First-principles data

1. Ag2CdGeTe2Se2 (C2): PBE0 calculated lowest direct band-gap energy E_dir 1.351 eV
2. magnesium metagermanate ilmenite, uniaxial strain ε = -3% along [0001]: HSE06 calculated lowest direct band-gap energy E_dir 5.950 eV; vs experiment: unstrained MgGeO3 (Pbca): optical gap 5.68 eV (polycrystal, 295 K, diffuse reflectance)
3. Sn2SiS2Se4 (P3m1), at 2 GPa: HSE06+D3 calculated lowest direct band-gap energy E_dir 1.447 eV
4. TaScSr2O6 (I4/m): HSE06 calculated lowest direct band-gap energy E_dir 5.125 eV
5. In5AgS8 (P-42m): LDA calculated lowest direct band-gap energy E_dir 0.674 eV
6. Al5P2As2Sb (Imm2): r²SCAN0+SOC calculated lowest direct band-gap energy E_dir 2.092 eV
7. KPH2 (Imm2): HSE06 calculated lowest direct band-gap energy E_dir 3.039 eV
8. SnO2 (P21): HSE06 calculated lowest direct band-gap energy E_dir 3.768 eV; vs experiment: SnO2 (P42/mnm): band gap 3.6 eV (bulk)
9. GaAl2P2As (I-4m2): LDA calculated lowest direct band-gap energy E_dir 1.608 eV
10. KGeBi (R3m), cell parameters taken from KGeSb: r²SCAN50 calculated lowest direct band-gap energy E_dir 2.292 eV
11. Cd3BeMg2Te6 (P3m1): HSE06 calculated lowest direct band-gap energy E_dir 1.980 eV
12. PbGe2Si5 (Cm), cell parameters taken from Sn2PbSi5: HISS calculated lowest direct band-gap energy E_dir 0.766 eV
13. GaCd2KSe4 (I-4): LDA calculated lowest direct band-gap energy E_dir 0.490 eV
14. Zn7HgSe8 (P3m1), cell parameters taken from HgZn7S8: PBEsol calculated lowest direct band-gap energy E_dir 0.745 eV
15. TiSrP2O8 (C2/m): HSE06 calculated lowest direct band-gap energy E_dir 4.351 eV
16. PbZnF6 (R-3), +3% strain along the [1-100] axis, no transverse cell relaxation: HSE06 calculated lowest direct band-gap energy E_dir 4.104 eV, ΔE vs. the undeformed cell 1.618 meV per atom, uniaxial stress (+ tensile, − compressive) 1.164 GPa
17. BiAuSr2 (Fm-3m): HSE06 calculated lowest direct band-gap energy E_dir 0.653 eV
18. Zn5S2Se3 (I-4m2): r2SCAN calculated lowest direct band-gap energy E_dir 2.098 eV; vs experiment: ZnS0.4Se0.6 (alloy, F-43m): band gap 2.83 eV (film, optical transmittance)
19. GaIn2YN4 (P3m1), cell parameters taken from ScIn2GaN4: MS0 calculated lowest direct band-gap energy E_dir 1.053 eV
20. InAlSb2 (P-4m2), at 2 GPa: HSE06 calculated lowest direct band-gap energy E_dir 1.473 eV
21. TiBaAs2O8 (C2/m): vdW-DF2 calculated lowest direct band-gap energy E_dir 2.169 eV
22. AlCd2AuSe4 (I-42m): HSE06 calculated lowest direct band-gap energy E_dir 1.200 eV
23. AlInS3 (R32): HSE06 calculated lowest direct band-gap energy E_dir 2.700 eV
24. Sn3GeSe4 (Pm): DD-RSH-CAM calculated lowest direct band-gap energy E_dir 1.360 eV